Ag2BKN2 (I4/mmm, tetragonal)
functional: DFT-LDA
density: 5.815 g/cm³
mean distance to the nearest neighbour: 1.933 Å
lattice constant a: 4.033 Å
lattice constant c: 10.31 Å
mean distance from the Ag site to its 4 nearest neighbours: 2.368 Å

C8Si7Ti (P3m1, trigonal), -4.5% biaxial strain in the (0001) plane, other dimensions held
functional: DFT-LDA
mean distance to the nearest neighbour: 1.825 Å
shortest distance from Ti to its first shell of neighbours: 1.921 Å
longest distance from Ti to its first shell of neighbours: 2.011 Å

HgY (Pm-3m, cubic)
functional: DFT (PBEsol)
bulk modulus: 74 GPa

B2 AuZn, +1% biaxial strain in the (001) plane
functional: PET-MAD-S 1.6 (machine-learned potential)
volume: 15.6 Å³ per atom
measured: unstrained AuZn (Pm-3m): volume 16.23 Å³/atom (diffraction)

NbO6ScSr2 (Amm2, orthorhombic), +3% biaxial strain in the (010) plane
functional: HSEsol
theoretical smallest direct gap: 3.272 eV

Sc2AlGaN4 (Cm)
functional: DFT (PBEsol)
hole mass (harmonic mean over directions): 0.423 m_e
shear modulus (Hill average): 138.7 GPa
Young's modulus (Hill average): 342.8 GPa

BC2P (P222_1, orthorhombic), -2.4% uniaxial strain along [100]
functional: PBE0@PBE
theoretical smallest direct gap: 2.479 eV

Ta3NbC4 (Pmm2), +1.5% uniaxial strain along [001]
functional: DFT (PBE)
volume: 11.7 Å³ per atom

AlB5N3P3 (P3m1, trigonal)
functional: rev-vdW-DF2
formation energy: 0.11 eV per atom

HfN6Ti5 (C2/m, monoclinic), +0.8% biaxial strain in the (010) plane
functional: PET-MAD-S 1.6 (machine-learned potential)
volume: 10.0 Å³ per atom

TiNb3CN3 (P4/mmm), +2% biaxial strain in the (001) plane
functional: DFT (PBEsol)
volume: 10.7 Å³ per atom

Al2GaLuO6 (R3, rhombohedral)
functional: DFT (r2SCAN)
mean electron effective mass: 0.38 electron masses

AlGa4N6Sc (Cm, monoclinic)
functional: DFT (r2SCAN)
theoretical band gap: 2.84 eV

ordered CoNiGe0.5Si0.5 (P-6m2, hexagonal)
functional: DFT (PBE)
density of states within about 0.2 eV of the Fermi level: 0.703 states/eV per atom
spin polarisation near the Fermi level: -17.79 %
largest spin moment on one atom: 0.349 μB

ordered Rb1.5K1.5AgO (P-4m2, tetragonal)
functional: PBE0@PBE
theoretical band gap: 2.21 eV

C2SiTi3 (P6_3/mmc, hexagonal)
functional: PW91
remark: doubtful: it includes the strain energy of another functional's geometry
formation energy: -0.89 eV per atom

Al2BrP (R3m, rhombohedral), on the lattice of Ga2PBr
functional: PBE+D3(BJ)
remark: without LO-TO splitting
highest zone-center phonon frequency: 481 cm⁻¹

GaO6Sc3 (R3, rhombohedral), +3.6% uniaxial strain along [1-100]
functional: DFT-LDA
lattice constant c: 13.72 Å
density: 4.571 g/cm³
mean distance to the nearest neighbour: 1.994 Å
shortest distance from Sc to its first shell of neighbours: 2.016 Å
longest distance from Sc to its first shell of neighbours: 2.217 Å
mean transverse strain: -1.227 %

BaLa2O6Zr (P2_1/c, monoclinic), -3% uniaxial strain along [010], other dimensions held
functional: DFT (PBEsol)
remark: doubtful
hole mass (harmonic mean over directions): 2.774 m_e

AlBInN3 (P3m1, trigonal)
functional: HSEsol
theoretical band gap: 2.22 eV

Cs3ZnCl5 (I4/mcm), +1.5% uniaxial strain along [100], other dimensions held
functional: DFT (PBE)
mean electron effective mass: 0.42 electron masses

Ge2O6TaTi (P4/mmm, tetragonal)
functional: LAK
density of states within about 0.2 eV of the Fermi level: 0.264 states/eV per atom

B12PbSn (P4/mmm, tetragonal)
functional: DFT-LDA
remark: doubtful
hole mass (harmonic mean over directions): 0.414 m_e

MgMnFeO4 (Pmn21)
functional: PBE+U
largest spin moment on one atom: 4.260 μB